Calculated properties

DFT-r2SCAN predicts that La2CF (space group R-3m, rhombohedral) has a volume per atom of 22 A^3/atom.

In the lab, BaHI (P4/nmm) shows a volume of 28.73 Å³/atom (diffraction). DFT-PBEsol gives BaHI (space group P4/nmm, tetragonal) a volume per atom of 27 A^3/atom.

DFT-r2SCAN gives La3Po4 (space group I-43d, cubic) a volume per atom of 35 A^3/atom.

DFT-r2SCAN predicts that CaIrSi3 (space group I4mm, tetragonal) has a volume per atom of 17 A^3/atom.

DFT-r2SCAN gives Ra3PdNH3 (space group P63/m) a volume per atom of 23 A^3/atom.

r²SCAN+rVV10 gives B4As2Cl4 (space group Fdd2, orthorhombic) a volume per atom of 23 A^3/atom.

optB86b-vdW predicts that Pb3Ti2Br4 (space group P-3m1, trigonal) has a volume per atom of 26 A^3/atom.

DFT-r2SCAN predicts that Sc4B3C (space group Cmcm, orthorhombic) has a volume per atom of 13 A^3/atom.

DFT-r2SCAN gives NaVO2(OH)2 (space group Pc, monoclinic) a volume per atom of 10 A^3/atom.

r²SCAN+U predicts that Na2LiCoF6 (space group R-3, rhombohedral) (spin polarization neglected) has a volume per atom of 11 A^3/atom.

r²SCAN+D4 gives HoO(IO3) (space group Pca21, orthorhombic) a volume per atom of 14 A^3/atom.

r²SCAN+rVV10 predicts that Ge7Si5 (space group P31m, trigonal) has a volume per atom of 21 A^3/atom.